Q: What does PBEsol+SOC give for HoIr₃Cu₂ (P6/mmm, No. 191) (lattice fixed to that of HoCo₃Cu₂)?
A: The electronic DOS in a window of about ±0.2 eV centered on the Fermi energy is 1.295 states/eV per atom, the maximum local spin moment is 3.505 Bohr magnetons and the maximum magnitude of the site-projected orbital moment is 3.735 Bohr magnetons.

Task: estimate the PBEsol result for La₂NiO₄ (Cmce, No. 64) (at a pressure of 2.5 GPa).
Answer: V/N 12.7 A^3/atom
Experiment gives La2NiO4 (Cmce) at ambient pressure a volume of 13.39 Å³/atom (diffraction).

Task: estimate the PBEsol result for Hf4MnCu (P4/mmm) (+1% uniaxial strain along [100]).
Answer: V/N 17.8 A^3/atom

Q: What does SevenNet-l3i5 (machine-learned potential) give for NaBaVF₆ (P312, No. 149)?
A: The C44 is 26.88 GPa, the Poisson's ratio (Voigt–Reuss–Hill average) is 0.332, the polycrystalline P-wave velocity is 4.407 km s⁻¹, the isotropic aggregate VS is 2.212 km s⁻¹ and the Debye temperature from elastic wave velocities is 285.8 K.

Task: estimate the PBEsol result for AgHg₂ScSe₂S₂ (P1, No. 1).
Answer: conduction-band effective mass 0.27 mₑ

Q: What does HSE06+D3 give for C₅H₈Se₃ (C2/c, No. 15)?
A: The average Se-site bond length (first coordination sphere) is 1.887 Å.

Task: estimate the HSE06 result for CoGaAl (P42/mmc) (+3% uniaxial strain along [001]).
Answer: calculated band gap 0.00 eV

Task: estimate the r2SCAN result for RhBiS (P2₁3, No. 198) (at a pressure of 3 GPa).
Answer: V/N 19.2 A^3/atom